Computed values

optB88-vdW run on (001) Ti3Cu2Al4 surface in #12, 13.5 Å film finished: mean density of states in a window of roughly ±0.2 eV centred on E_F = 0.591 states/eV per atom
PBEsol run on Sn3Se4 in C2/m, (001) surface, 12.4 Å film finished: mean density of states in a window of roughly ±0.2 eV centred on E_F = 0.294 states/eV per atom
HSE06 run on In2GaNSb2 in P3m1, (11-20) surface, 4.1 Å film finished: theoretical bandgap = 2.09 eV
PBEsol run on (110) TiVFeCo surface in #216, 8.2 Å film finished: workfunction = 4.40 eV
PET-MAD-S 1.6 (machine-learned potential) run on Nb3B2 in #127, In substitutional on Nb (6-fold site), 1 in 18 finished: ΔE_sub = 3.60 eV
rVV10 run on Mg2Al2Se3Te2 in #164 finished: softest optical mode frequency at q = 0 (negative if unstable) = 29.85 cm-1
HSE06 run on CsPbTlCl6 in #149 finished: volume = 38.5 Å³/atom
PET-OMat-S (machine-learned potential) run on sudovikovite (PtSe2), Sc substitutional on Pt, 1 in 9 (remark: doubtful: it includes the strain energy of another functional's geometry) finished: ΔE_sub = -1.85 eV
PBEsol run on Ca2MnTaO6 in #11 finished: formation energy per atom = -2.80 eV per atom
HSE06 run on (100) Hf4NbC5 surface in #87, 10.8 Å film (remark: doubtful: it includes the strain energy of another functional's geometry) finished: surface energy = 2.56 J/m2
r²SCAN run on D024 TiPd3 in P63/mmc, Sn substituting for Ti (site 2 of 2), 1 in 12 finished: mean density of states in a window of roughly ±0.4 eV centred on E_F = 0.386 states/eV per atom
r²SCAN run on Sr in Im-3m finished: volume = 55.7 Å³/atom; vs experiment: Sr (Fm-3m): volume 56.32 Å³/atom (diffraction)
PET-OMat-S+D3(BJ) (machine-learned potential) run on In2Al3As2Sb3 in Cm, Se substituting for As (next to 1 Al and 3 In), 1 in 6 finished: ΔE_sub = -0.37 eV
r2SCAN+SOC run on Ru5PdGa5Pb in #1, far pair (remark: doubtful: it includes the strain energy of another functional's geometry) finished: energy of the pair relative to the two isolated defects = -0.057 eV
r2SCAN+SOC run on (111) L12 TiRh3 surface, 6.6 Å film finished: workfunction = 4.85 eV
r²SCAN run on (001) Ta2NbMo8 surface in #12, 20.5 Å film finished: mean nearest-neighbor separation = 2.693 Å, vertical distance between the film's topmost and bottommost nuclei = 19.60 Å, shortest interatomic distance = 2.490 Å